Calculated properties

Calculations on tetragonal HgCuInSiS$_{4}$ [I$\bar{4}$, tetragonal] with PET-MAD-S 1.6 (machine-learned potential) yield an atomic volume of 21.6 Å³ per atom.

Calculations on Mg5S3Te2 [I-4m2] with DFT (PBEsol) yield an electron effective mass of 0.23 m0.

With DFT (r2SCAN), we obtain for triclinic ordered Zn$_{0.5}$Cd$_{1.5}$InPN$_{4}$ [P1, triclinic] (remark: doubtful) an ε$_{∞}$ (isotropic average) of 5.865 and a n$_{avg}$ (long-wavelength limit, mean over directions) of 2.422.

Calculations on trigonal ordered CGe$_{0.5}$Si$_{0.5}$ [P3m1, trigonal] with hybrid DFT (HSE06) (remark: doubtful: it includes the strain energy of another functional's geometry) yield a ΔH$_{f}$ of 0.73 eV per atom.

Calculations on tetragonal HgRb$_{2}$SiSe$_{4}$ [I$\bar{4}$2m, tetragonal] (with the lattice vectors of K$_{2}$HgSiSe$_{4}$) with HISS yield a calculated lowest direct band-gap energy E$_{dir}$ of 3.374 eV.

With DFT (PBEsol), we obtain for orthorhombic yttrium platinum phosphide Y$_{2}$PtP [Amm2, orthorhombic] a density of states within about 0.2 eV of the Fermi energy of 0.502 states/eV per atom, an average Fermi velocity of 3.867 10⁵ m/s, a Voigt–Reuss–Hill shear modulus of 55.16 GPa, an E$_{VRH}$ of 141.8 GPa, a direction-averaged Drude plasma frequency of 3.501 eV and a directionally averaged resistivity–mean free path product of 19.89 10⁻¹⁶ Ω m².

With r2SCAN+D3(BJ), we obtain for hexagonal lutetium copper oxide LuCuO$_{2}$ [P6$_{3}$/mmc, hexagonal] an ε(0) of 10.3.

Calculations on monoclinic ordered HgAs$_{1.5}$P$_{0.5}$ [Pc, monoclinic] with DFT (r2SCAN) yield an atomic volume of 26.4 Å³ per atom.

Calculations on tetragonal ordered In$_{0.5}$Ga$_{0.5}$P$_{0.75}$As$_{0.25}$ [P$\bar{4}$m2, tetragonal] with DFT (PBEsol) yield a lowest zone-center optical phonon frequency (negative if imaginary) of 47.58 cm⁻¹.

With AM05, we obtain for tetragonal SrC2 [I4/mmm] an atomic volume of 18.8 Å³ per atom. In experiments on SrC2 (I4/mmm), the volume is 19.09 Å³/atom (diffraction).

With HSE06+D3(BJ), we obtain for triclinic zirconium gold chloride ZrAuCl$_{6}$ [P$\bar{1}$, triclinic] a calculated band gap of 0.00 eV.

With SevenNet-l3i5 (machine-learned potential), we obtain for Mg2HgZn3Te6 [P3m1] a Voigt–Reuss–Hill shear modulus of 15.14 GPa, an E$_{VRH}$ of 40.01 GPa, an elastic stiffness constant C$_{11}$ of 61.26 GPa, an elastic stiffness constant C$_{12}$ of 26.59 GPa, an elastic stiffness constant C$_{13}$ of 22.62 GPa and an elastic stiffness constant C$_{33}$ of 68.93 GPa.

Calculations on monoclinic lithium tin iodide LiSn$_{2}$I$_{5}$ [C2, monoclinic] with DFT (PBEsol) yield an atomic volume of 37.9 Å³ per atom.

Calculations on orthorhombic scandium vanadium nitride ScV$_{3}$N$_{4}$ [Cmmm, orthorhombic] with DFT (r2SCAN) yield a density of states within about 0.2 eV of the Fermi energy of 0.635 states/eV per atom.

With DFT (LDA), we obtain for rhombohedral sodium tin antimonide NaSnSb [R3m, rhombohedral] a ΔH$_{f}$ of -0.23 eV per atom.

Calculations on tetragonal VLiNaKSe$_{4}$ [I$\bar{4}$, tetragonal] with r2SCAN+D3(BJ) yield a ΔH$_{f}$ of -1.12 eV per atom.

Calculations on Zr5Pt3 [P-4m2] with rev-vdW-DF2 yield a density of states within about 0.2 eV of the Fermi energy of 0.754 states/eV per atom.

Calculations on Lu3TaO7 [C2221] with DFT (PBEsol) (remark: without LO-TO splitting) yield an ω$_{max}$(Γ) of 895 cm⁻¹.

Calculations on cubic He [Pm$\bar{3}$n, cubic] with HSE06+BSE yield a binding energy of the first direct exciton of 4.812 eV, a first bright exciton energy E$_{X}$ of 13.20 eV and a BSE refractive index at 589 nm of 1.054.

With rMS-RPBEl, we obtain for tetragonal Cd-Ir-Au compound Cd$_{3}$IrAu$_{2}$ [P4/mmm, tetragonal] (remark: doubtful: it relaxed to a cell whose proportions differ from the given one's by over 8%) an atomic volume of 17.8 Å³ per atom.

With hybrid DFT (HSE06), we obtain for tetragonal gold indium antimonide AuInSb [P4/nmm, tetragonal] (remark: doubtful: it includes the strain energy of another functional's geometry) a ΔH$_{f}$ of -0.08 eV per atom.

With PET-OMAD-S (machine-learned potential), we obtain for orthorhombic In$_{2}$SbPS$_{6}$ [Pmn2$_{1}$, orthorhombic] a lowest zone-center optical phonon frequency (negative if imaginary) of -145.8 cm⁻¹.

With DFT (r2SCAN), we obtain for tetragonal barium manganese germanide BaMnGe [P4/nmm, tetragonal] (under an applied pressure of 2 GPa) (remark: doubtful: it relaxed to a cell whose proportions differ from the given one's by over 8%) a density of states within about 0.2 eV of the Fermi energy of 0.601 states/eV per atom, a spin polarisation of the electronic states near the Fermi level of -7.11 % and a largest atomic spin magnetic moment of 4.080 Bohr magnetons. In experiments on BaMnGe (P4/nmm) at ambient pressure, the ordered moment is 3.7 μB (powder, for Mn, neutron diffraction).

With HISS+SOC, we obtain for trigonal ordered Hf$_{0.2}$Ti$_{0.8}$S$_{0.8}$Se$_{1.2}$ [P3m1, trigonal] (uniaxial strain ε = -3.6% along [1$\bar{1}$00]) a calculated band gap of 0.00 eV.